First-principles data

## monoclinic Co2Ga2GeO8 (space group C2/m), spin-unpolarized
r2SCAN+U results
volume: 9.8 Å³ per atom

## W2CuGaAl4 (space group Pmm2)
r2SCAN results
shear modulus: 113 GPa
Young's modulus: 278 GPa

## K4In3AlP4 (space group Pm)
r2SCAN results
magnetic moment: 0.00 μB per atom

## tetragonal titanium vanadium tungsten carbide (Ti2VWC4) (space group I-4m2), (100)-oriented surface
r2SCAN results
work function: 3.87 eV

## orthorhombic GeHfSe3 (space group Pnma)
r2SCAN+rVV10 results
magnetic moment: 0.00 μB per atom

## triclinic nickel oxide (Ni5O8) (space group P-1)
r2SCAN+U results
remark: the magnetic order is undecided
largest atomic moment: 1.57 μB
magnetisation: 0.39 T
lead of parallel spins over the best other order: 1 meV per magnetic atom

## P2-NaCoO2 (space group P63/mmc), temperature: 300, grain: 20
Boltzmann equation in r2SCAN+U results
mean lattice thermal conductivity at 300 K by the Boltzmann equation in r2SCAN+U: 40.36 W/(m K)
lattice thermal conductivity in its worst direction at 300 K by the Boltzmann equation in r2SCAN+U: 12.48 W/(m K)
ratio of the best direction's lattice thermal conductivity to the worst's at 300 K by the Boltzmann equation in r2SCAN+U: 4.35
mean width of the phonons, as a share of their frequency, at 300 K by the Boltzmann equation in r2SCAN+U: 0.80 %
share of the lattice thermal conductivity that is tunnelling between modes at 300 K by the Boltzmann equation in r2SCAN+U: 0.00 %
mean lattice thermal conductivity in r2SCAN+U at 300 K in grains of 20 nm: 14.0 W/(m K)
lab value: NaCoO2 (R-3m): thermal conductivity = 37 W/(m K) (in the basal plane, 300 K)

## rhombohedral Sb2SnTe (space group R3m), (0001)-oriented surface
r2SCAN+rVV10 results
surface energy: 0.23 J/m²

## trigonal intermetallic TiV2Mo6 (space group P-31m), (11-21)-oriented surface
r2SCAN results
work function: 3.59 eV

## monoclinic yttrium tantalum germanide (Y2Ta3Ge4) (space group P21/c)
r2SCAN results
formation energy: -0.71 eV per atom

## trigonal magnesium cobalt oxide (MgCoO2) (space group P3m1)
HSE06 results
calculated least direct gap: 3.36 eV

## orthorhombic titanium niobium oxide (TiNbO4) (space group P21212)
r2SCAN results
largest atomic moment: 0.32 μB
magnetisation: 0.18 T
size of the spin polarisation at Fermi level: 100 %
lead of parallel spins over the best other order: 22 meV per magnetic atom

## triclinic Cs4S2SeTe3 (space group P1)
r2SCAN+rVV10 results
bulk modulus: 16 GPa

## Ni3GaGe2 (space group P6/mmm)
PBEsol results
density: 7.88 g/cm³
energy above competing phases: 18 meV/atom
states at Fermi level: 0.36 per eV per atom

## rhombohedral CdGa4Sb4Se (space group R3m)
Boltzmann equation in r2SCAN+rVV10 results
share of the lattice thermal conductivity that is tunnelling between modes at 300 K by the Boltzmann equation in r2SCAN: 0.80 %
ratio of the best direction's lattice thermal conductivity to the worst's at 300 K by the Boltzmann equation in r2SCAN: 1.71
lattice thermal conductivity in its worst direction at 300 K by the Boltzmann equation in r2SCAN: 7.54 W/(m K)
mean width of the phonons, as a share of their frequency, at 300 K by the Boltzmann equation in r2SCAN: 0.90 %
mean lattice thermal conductivity at 300 K by the Boltzmann equation in r2SCAN: 11.10 W/(m K)

## tetragonal cobalt titanium nitride (Co3Ti15N11) (space group P4/mmm)
r2SCAN, from the optical spectrum results
plasma energy of the free electrons: 4.57 eV

## rhombohedral sodium yttrium scandium selenide (Na2YScSe4) (space group R-3m), (01-18)-oriented surface
r2SCAN results
surface energy: 0.40 J/m²

## rhombohedral Ge3Se4Sr (space group R3m)
B3LYP results
calculated band gap: 2.25 eV

## zinc-blende BP (space group F-43m)
DD-r2SCANH results
calculated band gap: 2.00 eV
lab value: band gap = 2.0 eV (zinc blende)

## orthorhombic copper niobium molybdenum telluride (CuNbMoTe4) (space group Pbcm), temperature: 600, bands: hse06, carriers: holes, doping: 19
perturbation theory (r2SCAN) results
electronic permittivity, as AMSET was given it: 17.4

## rhombohedral BiInSi2Te6 (space group R3)
r2SCAN+rVV10 results
bulk modulus: 25 GPa

## tetragonal potassium titanium arsenide (KTiAs) (space group P4/nmm)
r2SCAN+rVV10 results
spin polarisation of the current, negative for the minority spin: 60 %
root-mean-square Fermi velocity: 1.62 10⁵ m/s
lowest plasma frequency of any direction: 0.29 eV
resistivity times mean free path: 113.3 10⁻¹⁶ Ω m²
resistivity times mean free path, along the best axis: 80.5 10⁻¹⁶ Ω m²
resistivity times mean free path, along the worst axis: 615.5 10⁻¹⁶ Ω m²

## Cd4Te3I2 (space group I-4m2), gap: HSE06, wavelength: 193, period: 100, width: 30, height: 150
r2SCAN with the gap of HSE06, with independent particles results
film's refractive index n at 193 nm: 1.96
film's extinction coefficient k at 193 nm: 1.59

## cubic intermetallic MgNi2In (space group Fm-3m)
a learned potential, quasi-harmonic to first order, on a structure that the potential relaxed and DFT didn't results
mean linear thermal expansion at 300 K by a learned potential: 15.3 10⁻⁶/K
mean linear thermal expansion from 300 to 1000 K by a learned potential: 16.0 10⁻⁶/K
mean Grüneisen parameter at 300 K by a learned potential: 1.92
thermal pressure coefficient at 300 K by a learned potential: 5.16 MPa/K
thermal expansion along a at 300 K by a learned potential: 15.3 10⁻⁶/K
thermal expansion along b at 300 K by a learned potential: 15.3 10⁻⁶/K

## ThSnNSeI (space group Pmmn), temperature: 600, bands: hse06, carriers: holes, doping: 19
strained cells' stresses (r2SCAN+rVV10) results
longitudinal modulus, as AMSET was given it: 63 GPa

## monoclinic intermetallic Pr2Co2Al (space group C2/c), (11-1)-oriented surface
r2SCAN results
surface energy: 1.03 J/m²

## orthorhombic BaLiMgNaP2 (space group Pmc21)
TASK results
calculated excess of the least direct gap over the band gap in TASK: 0.01 eV

## orthorhombic cesium indium antimonide (Cs2InSb2) (space group Pnma), temperature: 300
r2SCAN+rVV10 results
lattice thermal conductivity along c at 300 K by the Boltzmann equation in r2SCAN: 0.24 W/(m K)

## monoclinic BiCaGaO6Ti (space group Pc)
r2SCANh results
electronic permittivity: 5.40
lowest optical vibration at Γ: 28 cm⁻¹
highest vibration at Γ, with the longitudinal shift: 760 cm⁻¹

## orthorhombic Cs2O4Se (space group Pnma)
HSE06 results
magnetic moment: 0.00 μB per atom

## orthorhombic titanium beryllium zinc boride (Ti4Be2ZnB4) (space group Cmmm)
PBEsol results
formation energy: -0.68 eV per atom

## trigonal titanium beryllium carbide (TiBe2C2) (space group P-3m1)
r2SCAN results
density: 3.67 g/cm³
energy above competing phases: 16 meV/atom
cohesive energy: 6.05 eV/atom
states at Fermi level: 0.08 per eV per atom